[DFT-PBE] K4Cd2CS2 [P4/mmm], pressurized to 0.5 GPa: cell length a = 4.969 Å, lattice parameter c = 9.976 Å, density = 3.083 g/cm3, average nearest-neighbor distance ⟨d_NN⟩ = 2.880 Å, shortest center-to-vertex distance in the S coordination polyhedron = 3.074 Å, d_max from S to its first coordination shell = 3.085 Å
[DFT-PBE] Fe4Co3Ni [P4/mmm]: cell length a = 4.028 Å, lattice parameter c = 5.676 Å, density = 8.275 g/cm3, average nearest-neighbor distance ⟨d_NN⟩ = 2.460 Å, shortest center-to-vertex distance in the Ni coordination polyhedron = 2.470 Å, d_max from Ni to its first coordination shell = 2.470 Å
[DFT-PBEsol] layered perovskite Sr2MoO4 [I4/mmm], at 4 GPa: cell length a = 3.850 Å, lattice parameter c = 12.71 Å, density = 5.908 g/cm3, average nearest-neighbor distance ⟨d_NN⟩ = 2.100 Å, shortest center-to-vertex distance in the O coordination polyhedron = 1.925 Å, d_max from O to its first coordination shell = 2.088 Å; vs measured: Sr2MoO4 (K2MgF4 type, I4/mmm) at ambient pressure: a = 3.92, c = 12.84 Å
[DFT-PBEsol] GeTe, sheet: cell length a = 4.168 Å, lattice parameter b = 4.215 Å, average nearest-neighbor distance ⟨d_NN⟩ = 2.696 Å, distance between the outermost atomic planes = 3.037 Å, shortest center-to-vertex distance in the Te coordination polyhedron = 2.696 Å, d_max from Te to its first coordination shell = 3.102 Å
[DFT (r2SCAN)] Co2Au [P63/mmc], pressurized to 6 GPa: cell length a = 4.225 Å, lattice parameter c = 5.124 Å, density = 13.20 g/cm3, average nearest-neighbor distance ⟨d_NN⟩ = 2.480 Å, mean Au-site bond distance (CN = 11) = 2.634 Å
[DFT-PBE] zincblende CdS [F-43m]: cell length a = 5.916 Å, density = 4.635 g/cm3, average nearest-neighbor distance ⟨d_NN⟩ = 2.562 Å, shortest center-to-vertex distance in the Cd coordination polyhedron = 2.562 Å, d_max from Cd to its first coordination shell = 2.562 Å; vs measured: a = 5.82 Å (cubic, X-ray diffraction), density 4.82 g/cm³ (cubic)
[DFT-PBE] CdZn4Se5 [I-4m2], -0.8% uniaxial deformation along [110]: cell length a = 4.101 Å, lattice parameter c = 29.37 Å, density = 5.168 g/cm3, average nearest-neighbor distance ⟨d_NN⟩ = 2.506 Å, shortest center-to-vertex distance in the Cd coordination polyhedron = 2.658 Å, d_max from Cd to its first coordination shell = 2.658 Å
[DFT-PBEsol] CaCo2Zn9 [P6/mmm], -1.2% equibiaxial strain in (0001): cell length a = 8.234 Å, lattice parameter c = 2.967 Å, density = 7.115 g/cm3, average nearest-neighbor distance ⟨d_NN⟩ = 2.493 Å, shortest center-to-vertex distance in the Zn coordination polyhedron = 2.377 Å, d_max from Zn to its first coordination shell = 3.105 Å
[DFT-PBE] Ba2MnIr4Ge4 [Cmcm]: cell length a = 11.30 Å, lattice parameter b = 7.050 Å, lattice parameter c = 11.61 Å
[DFT-PBEsol] CsCl-type RuAl: cell length a = 2.976 Å, density = 8.070 g/cm3, average nearest-neighbor distance ⟨d_NN⟩ = 2.577 Å, shortest center-to-vertex distance in the Ru coordination polyhedron = 2.577 Å, d_max from Ru to its first coordination shell = 2.577 Å; vs measured: a = 2.992 Å (diffraction), density 7.87 g/cm³ (CsCl type (B2), theoretical density)
[DFT-PBEsol] Na3Ag3O2I2 [P-4m2]: cell length a = 4.635 Å, lattice parameter c = 8.991 Å, density = 5.831 g/cm3, average nearest-neighbor distance ⟨d_NN⟩ = 2.452 Å, shortest center-to-vertex distance in the Ag coordination polyhedron = 2.193 Å, d_max from Ag to its first coordination shell = 2.323 Å
[DFT-PBEsol] HfN [P63/mmc], relaxed from P63/mmc: cell length a = 3.120 Å, lattice parameter c = 5.379 Å, density = 14.10 g/cm3, average nearest-neighbor distance ⟨d_NN⟩ = 2.248 Å, shortest Hf nearest-neighbor distance = 2.248 Å; vs measured: HfN (cubic, Fm-3m): density 13.94 g/cm³ (theoretical density)
[DFT-PBE] m-HfO2, -0.75% equibiaxial strain in (001): cell length a = 5.102 Å, lattice parameter b = 5.151 Å, lattice parameter c = 5.357 Å, density = 10.07 g/cm3, average nearest-neighbor distance ⟨d_NN⟩ = 2.069 Å, shortest center-to-vertex distance in the Hf coordination polyhedron = 2.033 Å; vs measured: HfO2 (P21/c): a = 5.116, b = 5.172, c = 5.295 Å (on the paper's own axes); unstrained HfO2 (monoclinic, baddeleyite type, P21/c): density 10.108 g/cm³ (298 K, X-ray density)
[DFT-PBE] GeSiO4 [P63], -1% equibiaxial strain in (0001): cell length a = 5.080 Å, lattice parameter c = 8.977 Å, density = 2.727 g/cm3, average nearest-neighbor distance ⟨d_NN⟩ = 1.645 Å, shortest center-to-vertex distance in the Si coordination polyhedron = 1.615 Å, d_max from Si to its first coordination shell = 1.635 Å
[DFT-PBE] Zn3Ge3P4F4 [Imm2]: cell length a = 7.596 Å, lattice parameter b = 7.715 Å, lattice parameter c = 9.188 Å, density = 3.787 g/cm3, average nearest-neighbor distance ⟨d_NN⟩ = 2.130 Å, shortest center-to-vertex distance in the F coordination polyhedron = 2.039 Å
[DFT (r2SCAN)] NbO2 [I41/amd], -0.5% equibiaxial strain in (001): cell length a = 3.994 Å, lattice parameter c = 8.817 Å, density = 5.899 g/cm3, average nearest-neighbor distance ⟨d_NN⟩ = 1.997 Å, shortest center-to-vertex distance in the O coordination polyhedron = 1.997 Å, d_max from O to its first coordination shell = 2.155 Å; vs measured: unstrained NbO2 (tetragonal, I41/a): density 5.9 g/cm³ (theoretical density)
[DFT-PBE] HfZrN2 [P3m1]: cell length a = 3.228 Å, lattice parameter c = 15.86 Å, density = 10.36 g/cm3, average nearest-neighbor distance ⟨d_NN⟩ = 2.266 Å
[DFT (LDA)] In3GaTe4 [I422], +2.25% equibiaxial strain in (001): cell length a = 8.269 Å, lattice parameter c = 6.854 Å, density = 6.552 g/cm3, average nearest-neighbor distance ⟨d_NN⟩ = 2.963 Å, shortest center-to-vertex distance in the Te coordination polyhedron = 2.808 Å, d_max from Te to its first coordination shell = 2.808 Å
[DFT-PBE] Tm5V21B4 [P6/mmm]: cell length a = 5.432 Å, lattice parameter c = 17.91 Å
[DFT-PBEsol] Hg3ZnSe2TeS [Pm]: cell length a = 7.400 Å, lattice parameter b = 4.275 Å, lattice parameter c = 7.444 Å, density = 7.374 g/cm3, average nearest-neighbor distance ⟨d_NN⟩ = 2.548 Å, β (conventional cell) = 109.7 degrees
[DFT (r2SCAN)] Au4NCl [I-4m2], pressurized to 16 GPa: cell length a = 6.853 Å, lattice parameter c = 4.215 Å, density = 14.05 g/cm3, average nearest-neighbor distance ⟨d_NN⟩ = 2.150 Å, shortest center-to-vertex distance in the Cl coordination polyhedron = 2.606 Å, d_max from Cl to its first coordination shell = 2.606 Å
[DFT (r2SCAN)] NbW2Mo [P2/m], -1% equibiaxial strain in (001): cell length a = 2.736 Å, lattice parameter b = 4.490 Å, lattice parameter c = 5.332 Å, density = 14.32 g/cm3, average nearest-neighbor distance ⟨d_NN⟩ = 2.736 Å, shortest center-to-vertex distance in the Mo coordination polyhedron = 2.736 Å
[DFT (r2SCAN)] InGa2AlSb4 [R3m], +1.5% biaxial strain in the (0001) plane: cell length a = 4.486 Å, lattice parameter c = 43.08 Å, density = 5.099 g/cm3, average nearest-neighbor distance ⟨d_NN⟩ = 2.689 Å, shortest center-to-vertex distance in the Al coordination polyhedron = 2.668 Å, d_max from Al to its first coordination shell = 2.720 Å
[DFT-PBEsol] Hf2TiO6 [I4/mmm]: cell length a = 3.500 Å, lattice parameter c = 14.84 Å, density = 9.149 g/cm3, average nearest-neighbor distance ⟨d_NN⟩ = 2.134 Å
[DFT-PBEsol] CdHgSSe [R3m], -3% biaxial strain in the (0001) plane: cell length a = 4.110 Å, lattice parameter c = 21.30 Å, density = 6.778 g/cm3, average nearest-neighbor distance ⟨d_NN⟩ = 2.538 Å, shortest center-to-vertex distance in the Hg coordination polyhedron = 2.542 Å, d_max from Hg to its first coordination shell = 2.631 Å
[DFT-PBEsol] Ga2AlAs3 [P3m1], +1.5% equibiaxial strain in (0001): cell length a = 4.084 Å, lattice parameter c = 9.772 Å, density = 4.602 g/cm3, average nearest-neighbor distance ⟨d_NN⟩ = 2.466 Å, shortest center-to-vertex distance in the Al coordination polyhedron = 2.463 Å, d_max from Al to its first coordination shell = 2.483 Å
[DFT (r2SCAN)] Pb3ZrTi2O9 [Pmm2]: cell length a = 3.966 Å, lattice parameter b = 11.79 Å, lattice parameter c = 4.368 Å, density = 7.745 g/cm3, average nearest-neighbor distance ⟨d_NN⟩ = 2.015 Å
[DFT-PBEsol] Zn2Sc3AlO8 [R-3m], -1% equibiaxial strain in (0001): cell length a = 6.040 Å, lattice parameter c = 14.73 Å, density = 4.503 g/cm3, average nearest-neighbor distance ⟨d_NN⟩ = 1.979 Å, shortest center-to-vertex distance in the Al coordination polyhedron = 1.958 Å, d_max from Al to its first coordination shell = 1.958 Å
[DFT-PBEsol] Y2Al2GeSi [Amm2], pressurized to 8 GPa: cell length a = 5.553 Å, lattice parameter b = 3.916 Å, lattice parameter c = 9.987 Å, density = 5.085 g/cm3, average nearest-neighbor distance ⟨d_NN⟩ = 2.673 Å, shortest center-to-vertex distance in the Ge coordination polyhedron = 2.630 Å
[DFT-PBEsol] Cu2NiPbS4 [I-4], +1.6% uniaxial deformation along [001]: cell length a = 5.383 Å, density = 5.654 g/cm3, average nearest-neighbor distance ⟨d_NN⟩ = 2.252 Å, shortest center-to-vertex distance in the S coordination polyhedron = 2.172 Å, d_max from S to its first coordination shell = 2.267 Å
[PBE+U] Mn5CrO8 [P1]: cell length a = 5.923 Å, lattice parameter b = 5.952 Å, lattice parameter c = 6.184 Å
[DFT (r2SCAN)] Sc2TaNbO8 [P2], P2 order with 50% unlike pairs: cell length a = 4.736 Å, lattice parameter b = 5.754 Å, lattice parameter c = 5.170 Å, density = 5.796 g/cm3, average nearest-neighbor distance ⟨d_NN⟩ = 1.995 Å